First-principles data

crystal  symmetry  system  theory  remark  result  experimental value
NaLi3Al4O8  C2  -  GGA-PBE  -  average electron effective mass 0.46 m_0  -
Sc5AlN6  P2/m  -  GGA-PBEsol  -  lattice parameter along the a axis 5.414 Å; cell length b 3.120 Å; lattice constant c 7.637 Å  -
Cu3Al2  C2/m  (001)-oriented surface, 15.5 Å film  DFT-LDA  -  near-Fermi-level density of states (DOS, window half-width ≈ 0.2 eV) 0.294 states/eV per atom  -
Al  -  (0001)-cut slab, about 7 Å thick  GGA-PBE  -  work function φ 4.1 eV  -
NbVO5  Cm  (010)-oriented surface, 5.5 Å film  PET-MAD-S 1.6 (machine-learned potential)  -  surface energy 0.6 J/m²  -
γ-AlH3  -  (010)-oriented surface, 11.0 Å film  revPBE+D3(BJ)  -  ionization potential 6.0 eV  -
ordered Hf0.5Ti0.5S2  P3m1  In_Ti, 1 in 4  r2SCAN+D3(BJ)  -  lattice parameter along the a axis 3.569 Å; lattice constant c 11.60 Å; average bond length at the dopant site (6 nearest neighbors) 2.590 Å; relative variation of the volume per atom 1.494 %  -
Rh2Co2NiPtAl6  Imm2  -  DFT-LDA  -  magnetization M 0.1 μB per atom  -
Li2CrF6  P42/mnm  -  PET-OMat-S (machine-learned potential)  -  volume per atom 11 Å³ per atom  Li2CrF6 (P21/c): volume = 10.38 Å³/atom (diffraction)
Ga3PSb2  Imm2  (100)-oriented surface, 8.3 Å film  DFT-LDA  -  electron affinity χ 4.2 eV  -
Si12CN15  Pm  -  DFT-LDA  -  largest local spin magnetic moment μ_spin 0.353 Bohr magnetons  -
ordered Ga0.4Al0.6  C2/m  In_Ga, 1 in 12  GGA-PBEsol  doubtful  near-Fermi-level density of states (DOS, window half-width ≈ 0.4 eV) 0.359 states/eV per atom  -